DFT results

[DD-RSH-CAM] rock-salt CaSe (space group Fm-3m), +1% uniaxial strain along [111]: calculated direct band gap = 4.539 eV [measured: unstrained CaSe (Fm-3m): smallest direct gap 4.9 eV]